First-principles data

At the HSE06+D3 level, half-Heusler HfNiSn [F-43m] shows a formation energy of -0.80 eV per atom.

Experimentally, AgAsSe2 (phase not stated) has a formation enthalpy of -54.4 kJ/mol, or -0.141 eV/atom (298 K, EMF). According to r²SCAN+D4, AgAsSe2 [R-3m] has a formation energy of -0.10 eV per atom.

According to PBE+U, Mn2SiO4 olivine (remark: in its own antiferromagnetic order) has a net magnetic moment of 0.00 μB per atom.

Experimentally, NbC (Fm-3m) has a shear modulus of 200 GPa (cubic, 293 K), a Young's modulus of 580 GPa, a Poisson's ratio of 0.22 (experiment of Brown et al. 1966), a C11 of 620 GPa (rock salt, single crystal) and a C12 of 200 GPa (rock salt, single crystal). At the DFT-HSE06 level, rock-salt NbC [Fm-3m] shows an isotropic shear modulus of 234 GPa, an isotropic Young's modulus of 568 GPa, an isotropic Poisson's ratio of 0.215, an elastic constant C11 of 740 GPa, an elastic constant C12 of 128 GPa and an elastic constant C13 of 128 GPa.

When Fe2P (P-62m) is measured, the bulk modulus is 165 GPa (powder). According to AM05, barringerite (Fe2P) has a bulk modulus of 239 GPa.

At the BLYP level, scheelite-type WBaO4 (remark: the highest of several in any direction) shows a LO phonon at Γ of 851 cm⁻¹.

Experiment gives NiTe2 (P-3m1) a = 3.86, c = 5.27 Å (single crystal, single-crystal X-ray diffraction). According to r²SCAN0, 1T-NiTe2 has a lattice constant a of 3.890 Å and a lattice constant c of 5.418 Å.

In the lab, OsS2 (Pa-3) shows an optical gap of 2.0 eV (pyrite, polycrystal). According to DFT-HSE06, pyrite-type OsS2 (at the r²SCAN equilibrium geometry) has a calculated band gap of 0.77 eV.

At the revTPSS level, InHg7S6Cl5 [P-1] shows a lattice constant a of 7.557 Å, a lattice constant b of 10.755 Å, a lattice constant c of 13.921 Å, a cell angle α of 109.80 degrees, a cell angle β of 106.48 degrees and a cell angle γ of 92.35 degrees.

In the lab, Fe12BaO19 (M-type hexaferrite (magnetoplumbite), P63/mmc) shows a highest zone-centre phonon of 720 cm⁻¹ (film, Raman scattering). According to BLYP, M-type hexaferrite Fe12BaO19 (remark: without LO-TO splitting) has a highest zone-center phonon frequency of 565 cm⁻¹.

When MnGa4 (Im-3m) is measured, the Debye temperature is 389 K (cubic PtHg4 type, calorimetric, relaxation calorimetry). According to DFT-PBEsol, MnGa4 [Im-3m] has a longitudinal speed of sound of 5.49 km/s, a transverse speed of sound of 3.29 km/s and a Debye temperature of 423 K.

At the rev-vdW-DF2 level, CsB3O5 [P2_12_12_1] shows a formation energy of -2.53 eV per atom.

Experiment gives AlCl3 (C2/m) a formation enthalpy of -704.3 kJ/mol (298.15 K, evaluated thermochemical table). According to vdW-DF2, AlCl3 [C2/m] has a formation energy of -1.77 eV per atom.

Experiment gives FeF2 (P42/mnm) a C11 of 121.1 GPa (298 K), a C12 of 98.72 GPa (1.5 K) and a C13 of 88.81 GPa (298 K). At the revPBE+D3 level, rutile FeF2 [P4_2/mnm] (remark: D3 may have made this false) shows an isotropic shear modulus of 30.9 GPa, an isotropic Young's modulus of 83.4 GPa, an isotropic Poisson's ratio of 0.351, an elastic constant C11 of 110 GPa, an elastic constant C12 of 85.1 GPa and an elastic constant C13 of 77.6 GPa.

According to BEEF-vdW, TiCaSiO5 [C2/c] has an isotropic shear modulus of 71.0 GPa, an isotropic Young's modulus of 178 GPa, an isotropic Poisson's ratio of 0.253, an elastic constant C11 of 176 GPa, an elastic constant C12 of 71.2 GPa and an elastic constant C13 of 57.7 GPa.

According to vdW-DF2, GdCd4O(BO3)3 [Cm] has a formation energy of -2.24 eV per atom.

At the r²SCAN+D4 level, full-Heusler InMnCu2 shows a formation energy of -0.05 eV per atom.

As measured, Ir2Gd (Fd-3m) has a saturation moment per atom of 2.3 μB (MgCu2 type, 0 K). At the BEEF-vdW level, cubic Laves phase Ir2Gd shows a net magnetic moment of 2.34 μB per atom.

Measurements on Mn2ZnO4 (I41/amd) find a = 5.722, c = 9.236 Å (hausmannite type, tetragonal, body-centred tetragonal cell). According to optB88-vdW, Mn2ZnO4 [I4_1/amd] has a lattice constant a of 5.726 Å and a lattice constant c of 9.322 Å.

When InTaO4 (P2/c) is measured, the bulk modulus is 179 GPa (powder, X-ray diffraction under pressure). According to PBEsol, Reuss's bound at 300 K, on the crystal relaxed again in that, wolframite InTaO4 [P2/c] has a bulk modulus of 176 GPa.

According to DFT-r2SCAN, Ta2MgBa3O9 [P-3m1] (r2SCAN-D4 optimized structure) (remark: of the electrons alone, at long wavelengths) has a refractive index of 2.06 and a birefringence of 0.0234.

At the B3LYP level, ZrCl3 [P63/mcm] (remark: it relaxed far from the starting structure; in its own antiferromagnetic order) shows a net magnetic moment of 0.00 μB per atom.

In the lab, Ti2O3 (R-3c) shows a shear modulus of 94.5 GPa and a Poisson's ratio of 0.302 (α-Al2O3 type, 296 K, Hill average of single-crystal constants, ultrasonic pulse). At the HSE06+D3 level, corundum-type Ti2O3 [R-3c] shows an isotropic shear modulus of 89.3 GPa, an isotropic Young's modulus of 235 GPa, an isotropic Poisson's ratio of 0.316, an elastic constant C11 of 353 GPa, an elastic constant C12 of 146 GPa and an elastic constant C13 of 154 GPa.

At the DFT-r2SCAN level, α-Bi2O2(SeO3) [Aem2] shows an electronic permittivity of 4.66.

In experiments on GaTb4SbS9 (Aea2), the band gap is 2.44 eV (orthorhombic). According to HSE06, corrected for spin-orbit coupling, GaTb4SbS9 [Aea2] (remark: 4f levels left out) has a calculated band gap of 3.08 eV.

According to PET-MAD, harmonic, on a structure that the potential relaxed and DFT didn't, V3LiO8 [P2_1/m] (remark: without LO-TO splitting) has a highest zone-center phonon frequency of 1023 cm⁻¹.

According to evGW0, NbBr5 [P-1] (lattice parameters and atomic positions from r2SCAN+rVV10) has a calculated least direct gap of 3.37 eV.

According to B3LYP, Cs4GeP4Se12 [Pca2_1] (remark: it relaxed far from the starting structure) has a formation energy of -0.66 eV per atom.

As measured, CdTbCsSe3 (Cmcm) has a = 4.261, b = 15.832, c = 11.11 Å (153 K, diffraction, on the paper's own axes). At the vdW-DF2 level, CdTbCsSe3 [Cmcm] shows a lattice constant a of 4.421 Å, a lattice constant b of 16.355 Å and a lattice constant c of 11.511 Å.

According to PBE+U, pyrite FeS2 [Pa-3] (remark: in its own antiferromagnetic order) has a net magnetic moment of 0.00 μB per atom.

In the lab, FeLiPO4 (Pnma) shows a = 10.343, b = 6.018, c = 4.701 Å (olivine (triphylite), 300 K, Pnma setting, powder XRD, on the paper's own axes). At the rVV10 level, FeLiPO4 [Pnma] shows a lattice constant a of 10.368 Å, a lattice constant b of 6.036 Å and a lattice constant c of 4.719 Å.

Experimentally, Cu2Mg (Fd-3m) has a volume of 14.42 Å³/atom (diffraction). At the HSEsol level, Cu2Mg [Fd-3m] shows a volume of 14.2 Å³ per atom.